Rb4I3BrF4 (space group Amm2), +0.5% uniaxial strain along [001] | MACE-MPA-0+D3(BJ) (machine-learned potential) | cell volume per atom: 29.2 Å3/atom
CuNb2S5O (space group P1) | PBEsol | vL (polycrystal): 4.335 km s⁻¹ | shear sound speed (polycrystalline): 2.350 km s⁻¹ | Debye characteristic temperature from elastic data: 285.0 K
AgSb (space group #225) | LAK | cell volume per atom: 26.1 Å3/atom
chalcopyrite lithium indium sulfide | TM | cell volume per atom: 22.3 Å3/atom [observed: LiInS2 (Pna21): volume = 22.43 Å³/atom (diffraction)]
Hf3ZnAl2 (space group #123) | optPBE-vdW | average DOS within approximately ±0.2 eV of the Fermi level: 0.819 states/eV per atom
Cu2In2Sb (space group #164) | HSE06 | average DOS within approximately ±0.2 eV of the Fermi level: 0.368 states/eV per atom
Fe4Ag5 (space group #139) | HSE06 (remark: doubtful: it relaxed to a cell whose proportions differ from the given one's by over 8%) | calculated bandgap: 0.00 eV
LiYPdGe (space group #216) | SevenNet-0 (machine-learned potential) | vL (polycrystal): 4.016 km s⁻¹ | shear sound speed (polycrystalline): 1.522 km s⁻¹ | Debye characteristic temperature from elastic data: 197.9 K
RuPd2NiGe2 (space group #115), +0.5% uniaxial strain along [001] | HSE06 | calculated bandgap: 0.00 eV
Al3PAs2 (space group P63mc), -2% uniaxial strain along [1-100] | GFN1-xTB (tight binding) | E_strain: 2.300 meV/atom | uniaxial tensile stress (negative in compression): -1.686 GPa
In2NP (space group #156), +0.75% biaxial strain in the (0001) plane | r2SCAN (remark: without LO-TO splitting) | ω_max(Γ): 539 cm-1
IrNi (space group #59) | HSE06 (remark: without LO-TO splitting) | ω_max(Γ): 257 cm-1
1T-tin(IV) selenide (space group #164) | LDA (remark: without LO-TO splitting) | ω_max(Γ): 245 cm-1
Heusler Co2MnGa (space group Fm-3m), +3% uniaxial strain along [111] | PET-OMat-S (machine-learned potential) | E_strain: 9.772 meV/atom | uniaxial tensile stress (negative in compression): 8.621 GPa
Y2ScInO (space group #123) | mBEEF | cell volume per atom: 20.6 Å3/atom
TiSi2C3 (space group Imm2) | LDA | electron effective mass: 0.39 m_0
Rh2PdSb (space group #139) | PET-MAD-S 1.6 (machine-learned potential) | single-crystal elastic constant C44: 85.08 GPa | Poisson's ratio from the Hill-averaged bulk and shear moduli: 0.365 | vL (polycrystal): 4.624 km s⁻¹ | shear sound speed (polycrystalline): 2.131 km s⁻¹ | Debye characteristic temperature from elastic data: 287.0 K
CoNiCu (space group #156) | HSE06 | cell volume per atom: 11.4 Å3/atom
Ni2AuGa (space group P4/mmm), -1.2% biaxial strain in the (001) plane | PBEsol+DMFT | largest screened d-shell local moment in the paramagnetic phase: 0.089 μB | largest instantaneous d-shell moment m_inst: 0.988 μB | QP mass enhancement: 1.512
Ga3B2P5 (space group #160) | PET-OMat-S (machine-learned potential) | cell volume per atom: 17.0 Å3/atom
CaLa7Zn2 (space group #38) | SevenNet-0 (machine-learned potential) | enthalpy of formation: -0.10 eV atom⁻¹
RbK2TeH (space group #123) | MACE-MPA-0 (machine-learned potential) | lowest optical-branch frequency at the BZ center (negative for an imaginary mode): 51.46 cm-1
Ga4PAsSb2 (space group R3m) | HSE06 | cell volume per atom: 25.2 Å3/atom
SiH3I (space group #36), at 4 GPa | rVV10 (remark: without LO-TO splitting) | ω_max(Γ): 2262 cm-1